Compound, Space group, System, Theory, Remark, Result, lab value
lacunar spinel V4AlS8, F-43m, -, rev-vdW-DF2, -, V spin moment 0.42 Bohr magnetons, -
Magnéli phase V5O9, P-1, -, r²SCANh, -, magnetic moment 0.50 μB per atom, -
perovskite rubidium trifluoromanganate, Pm-3m, -, PBE+U, -, Mn spin moment 4.28 Bohr magnetons, -
demicheleite-(I) (bismuth thioiodide), -, -, vdW-DF2, -, a-axis lattice constant 9.060 angstrom; cell length b 4.350 angstrom; lattice constant c 10.988 angstrom, "a = 8.513, b = 4.176, c = 10.262 Å (powder X-ray diffraction, on the paper's own axes)"
YNaTe4O10, P42/nbc, -, r²SCANh, -, heat of formation -1.68 eV/atom, -
CsCl-type caesium bromide, -, based on the r²SCAN-rVV10 crystal structure, QSGW, -, calculated bandgap 8.34 eV, band gap = 7.18 eV
spinel cobaltosic oxide, -, -, BEEF-vdW, without LO-TO splitting, highest Γ-point phonon frequency 617 cm⁻¹, "highest zone-centre phonon = 689.6 cm⁻¹ (polycrystal, 295 K, Raman)"
Ti2Sm2O5S2, I4/mmm, -, BLYP, -, a-axis lattice constant 3.866 angstrom; lattice constant c 23.753 angstrom, "a = 3.819, c = 22.964 Å (diffraction)"
C15 Cr2Nb, -, -, BEEF-vdW, -, a-axis lattice constant 6.957 angstrom, a = 6.974 Å (diffraction)
Ga4SnSe7, Pc, -, r²SCAN+D4, -, volume per atom 26.5 Å3/atom, "volume = 26.25 Å³/atom (293 K, diffraction)"
In2La2BaS7, Pbam, -, DFT-LDA, -, volume per atom 23.1 Å3/atom, -
Bi4O9B2, P21/c, -, PBE0, -, calculated bandgap 4.80 eV, band gap = 3.02 eV